DFT results

Crystal; Symmetry; Functional; Remark; Result; observed
C14H13ClHgN4O3; Cc; r2SCAN+rVV10; -; "mean Bader basin volume (Hg) 25.2 Å³; mean Bader basin volume (C) 9.9 Å³; mean Bader basin volume (O) 15.1 Å³; mean Bader basin volume (N) 10.5 Å³; mean Bader basin volume (H) 6.3 Å³; mean Bader basin volume (Cl) 32.1 Å³"; -
PbSeO4 (lead selenate); I41/a; DFT (r2SCAN); -; distance to the next valence band 0.16 eV; -
Pu2Br5; P21/m; r2SCAN+rVV10; -; "electrons per atom (filled shells, Pu 6d) 1.7; electrons per atom (filled shells, Pu 5f) 5.6; band centre from the Fermi level (filled shells, Pu 5f) -0.92 eV; electrons per atom (filled shells, Br 4p) 5.2; band centre from the Fermi level (filled shells, Br 4p) -4.44 eV"; -
Sr2AuSn3; Cm; DFT (r2SCAN); -; "plasma frequency 2.87 eV; rms Fermi velocity 4.20 ×10⁵ m/s; resistivity times mean free path 26.8 ×10⁻¹⁶ Ω m²; lowest plasma frequency 2.25 eV; highest plasma frequency 3.28 eV; resistivity times mean free path along best axis 21.5 ×10⁻¹⁶ Ω m²"; -
Ba4AsI2Cl; P2/m; r2SCAN+rVV10; -; "field gradient Vzz (As) -2.17 ×10²¹ V/m²; field gradient's asymmetry (As) 0.09; quadrupole coupling size (As) 16.3 MHz; highest NQR line (As) 8.15 MHz; field gradient Vzz (Cl) -0.89 ×10²¹ V/m²; field gradient's asymmetry (Cl) 0.45"; -
SrPbI4; P2/m; r2SCAN+rVV10 shifted to the HSE06 gap; -; "refractive index at 589 nm (along a) 2.24; refractive index at 589 nm (along c) 2.29; refractive index at 589 nm (along b) 2.31"; -
HfURb2S6; R-3m; r2SCAN+rVV10; -; "electrons per atom (filled shells, S 3p) 4.5; band centre from the valence band top (filled shells, S 3p) -2.27 eV"; -
VCaBaF7; P21/c; r2SCAN+U; -; "electrons per atom (filled shells, Ba 5p) 6.0; band centre from the valence band top (filled shells, Ba 5p) -11.33 eV; electrons per atom (filled shells, V 3d) 2.9; band centre from the valence band top (filled shells, V 3d) -2.37 eV; electrons per atom (filled shells, F 2p) 5.7; band centre from the valence band top (filled shells, F 2p) -4.49 eV"; -
C2H2N10Rb2; P21/c; r2SCAN+rVV10 shifted to the HSE06 gap; -; "onset of direct absorption at 1 per μm 5.67 eV; calculated onset above band gap 0.05 eV; onset of direct absorption at 10 per μm 5.71 eV; direct absorption at 589 nm 0.00 per μm; efficiency of an ideal solar cell 0.5 μm thick by direct absorption 0.0 %"; -
Sr5Si2P6; Pbam; r2SCAN+rVV10; -; "hole mass (along c) 0.23 m_e; hole mass (along a) 4.0 m_e; hole mass (along b) 4.9 m_e"; -
GaZn4; C2/m; DFT (r2SCAN); -; "unscreened plasma energy of free electrons 9.27 eV; least unscreened plasma energy over polarisations 6.93 eV; lowest plasmon 12.49 eV; plasmonic quality −ε1/ε2 at 633 nm 0.52; sunlight absorbed by an opaque piece 21 %; daylight through a 10 nm film 10 %"; -
LiScTeSe; P3m1; r2SCAN+rVV10; -; distance to the next valence band 0.00 eV; -
Ru3Ca2O8; C2/m; DFT (r2SCAN); -; net moment 0.00 μB per atom; -
Zr2HgI4; C2/m; r2SCAN+rVV10; -; mean electron mass 0.89 electron masses; -
PuScAcO6; P-31c; r2SCAN+U; -; "other spins edge below the valence band top 0.76 eV; other spins edge above the conduction band bottom 0.71 eV"; -
AcLaAs2; R-3m; r2SCAN + SOC; -; "valence split off energy 0.36 eV; valence spin splitting 0.00 meV; valence spin splitting coefficient α 0.00 eV Å; conduction spin splitting 0.00 meV; conduction spin splitting coefficient α 0.00 eV Å"; -
Al2GeS4; Cccm; DFT (r2SCAN); -; "quadrupole coupling size (Ge) 8.40 MHz; highest NQR line (Ge) 1.35 MHz"; -
Al2Se3; Cc; r2SCAN+rVV10; -; energy of formation -0.99 eV per atom; formation enthalpy -566.9 kJ/mol, or -1.175 eV/atom (monoclinic, 298.15 K)
SnAl4S7; Pmn21; DFT (r2SCAN); -; "nearest neighbours (Al–S) 2.19 Å; nearest neighbours (Sn–S) 2.67 Å"; -
cubic Laves phase Zn2Hf; -; DFT (r2SCAN); metallic, and in good metals electrons carry most of the heat; "bulk over shear modulus 1.59; longitudinal sound speed 4.60 km/s; transverse sound speed 2.69 km/s; mean sound speed 2.98 km/s; Debye temperature 352 K; minimum lattice thermal conductivity 0.87 W/(m K)"; Debye temperature 289 K (cubic Laves phase, MgCu2 type, polycrystal, calorimetric, at 0 K, zero field)
Zn3Au8Cu2; Cmmm; DFT (r2SCAN); -; "mean Bader basin volume (Cu) 11.2 Å³; mean Bader basin volume (Au) 21.2 Å³; mean Bader basin volume (Zn) 11.0 Å³"; -
Zn12Pt7; Pbam; DFT (r2SCAN); -; volume 14.6 Å³ per atom; volume 14.51 Å³/atom (diffraction)
Mn6NdGe6; P6/mmm; DFT (r2SCAN); -; net moment without 4f moments 0.00 μB per formula unit; -
Sr2BaO3; Immm; DFT (r2SCAN); -; "gap slope with pressure -22.0 meV/GPa; calculated gap slope with log volume 1.89 eV; calculated least direct gap slope with log volume 2.31 eV; hydrostatic bulk modulus 85.9 GPa"; -
IrRb4O4; I4/m; DFT (r2SCAN); -; "mean Bader basin volume (Rb) 25.5 Å³; mean Bader basin volume (Ir) 21.9 Å³; mean Bader basin volume (O) 16.1 Å³"; -
Rh3Co2; C2/m; DFT (r2SCAN); -; "field gradient Vzz (Co) 1.68 ×10²¹ V/m²; field gradient's asymmetry (Co) 0.04; quadrupole coupling size (Co) 17.1 MHz; highest NQR line (Co) 3.66 MHz"; -
CdV2O6 (cadmium metavanadate); C2/m; DFT (r2SCAN); -; "nearest neighbours (V–O) 1.63 Å; nearest neighbours (Cd–O) 2.23 Å"; -
Cu4Tb3Si4; Immm; DFT (r2SCAN); -; volume 16.8 Å³ per atom; volume 16.72 Å³/atom (diffraction)
Ga4AgIrY2; Amm2; DFT (r2SCAN); -; "nearest neighbours (Ga–Ga) 2.54 Å; nearest neighbours (Ir–Ga) 2.63 Å; nearest neighbours (Ag–Ga) 2.67 Å; nearest neighbours (Y–Ir) 2.94 Å; nearest neighbours (Y–Ag) 2.96 Å"; -
Pa2Cs2S5; Cmce; r2SCAN+rVV10; -; mean electron mass 6.90 electron masses; -
KZnAs; P63/mmc; r2SCAN+rVV10; -; "bulk over shear modulus 1.37; longitudinal sound speed 4.41 km/s; transverse sound speed 2.68 km/s; mean sound speed 2.96 km/s; Debye temperature 299 K; minimum lattice thermal conductivity 0.62 W/(m K)"; -
La4CSe2S; P2/m; r2SCAN+rVV10; -; "elastic constant (C11) 138 GPa; elastic constant (C12) 43.8 GPa; elastic constant (C13) 63.5 GPa; elastic constant (C22) 141 GPa; elastic constant (C23) 61.6 GPa; elastic constant (C33) 127 GPa"; -